C6H15N3OP2 (P-3): theory against experiment

Volume. Experiment gives 9.28 Å³/atom (173 K, diffraction). Calculations give 8.65 Å³/atom with r2SCAN+rVV10.